When AgLi3Nd2 (space group R-3m) is calculated with PET-OMat-S (machine-learned potential), the volume is 23 Å³ per atom.

As measured, RuO2 (P42/mnm) has a volume of 10.46 Å³/atom (diffraction). We ran DFT-PBEsol on RuO2 (space group P42/mnm) and found that its volume is 10 Å³ per atom.

We ran DFT-PBE on SbB3N2P2 (space group Pm) (at 20 GPa) and found that its volume is 10 Å³ per atom.

When AlGa2PAs2 (space group Imm2) is calculated with PBE+D4, the mean electron effective mass is 0.09 electron masses.

When FeTiTe4 (space group P2/m) (-2% biaxial strain in the (100) plane) is calculated with rVV10, the volume is 26 Å³ per atom.

When SnInLi2 (space group Fm-3m) (at 8 GPa) is calculated with DFT-PBEsol (remark: doubtful), the mean Fermi velocity is 11.91 10⁵ m/s.

We ran SevenNet-0 (machine-learned potential) on Si2GeO6 (space group C222) (+2% biaxial strain in the (100) plane) and found that its energy relative to the unstrained cell is 6.174 meV/atom and its mean in-plane stress, positive in tension is 3.320 GPa.

We ran DFT-PBE on ordered In0.75Ga0.125Al0.125N (space group Pm) (at 9 GPa) and found that its lattice constant a is 5.897 Å, its lattice constant b is 3.405 Å, its lattice constant c is 11.14 Å, its density is 6.663 g/cm³, its mean distance to the nearest neighbour is 2.040 Å and its shortest distance from Ga to its first shell of neighbours is 1.912 Å.

When ordered Ge0.75Si1.25C (space group Pm) (-0.8% biaxial strain in the (100) plane) is calculated with DFT-r2SCAN, the volume is 13 Å³ per atom.

When IrMo (space group R-3m) (+1.5% biaxial strain in the (0001) plane) is calculated with PBE+SOC, the density of states within about 0.2 eV of the Fermi level is 0.816 states/eV per atom and the mean Fermi velocity is 5.939 10⁵ m/s.

We ran PET-OMat-S (machine-learned potential) on ordered Ga1.5Al1.5N2As (space group Cm) and found that its volume is 15 Å³ per atom.

We ran DFT-PBE on WCrO6 (space group P4/mmm) (on the lattice of WMoO6) and found that its density of states within about 0.2 eV of the Fermi level is 0.441 states/eV per atom and its largest spin moment on one atom is 0.433 μB.

When tetragonal lanthanum oxychloride (space group P4/nmm) (-1.5% biaxial strain in the (001) plane) is calculated with HSE06@PBE, the computed band gap is 6.2 eV.

We ran DFT-PBEsol on MoWNb (space group P3m1) (-2% biaxial strain in the (0001) plane) and found that its lattice constant a is 4.394 Å, its lattice constant c is 2.828 Å, its density is 13.09 g/cm³, its mean distance to the nearest neighbour is 2.701 Å, its shortest distance from Mo to its first shell of neighbours is 2.699 Å and its longest distance from Mo to its first shell of neighbours is 2.828 Å.

Experimentally, Sc2O3 (Ia-3) has a highest zone-centre phonon of 669 cm⁻¹ (powder, Raman). When Sc2O3 (space group R-3c) is calculated with DFT-PBEsol (remark: without LO-TO splitting), the highest zone-center phonon frequency is 638 cm⁻¹.

We ran HSE06@PBE on ordered Ge0.5Si0.5O2 (space group P63mc) and found that its computed smallest direct gap is 6.229 eV.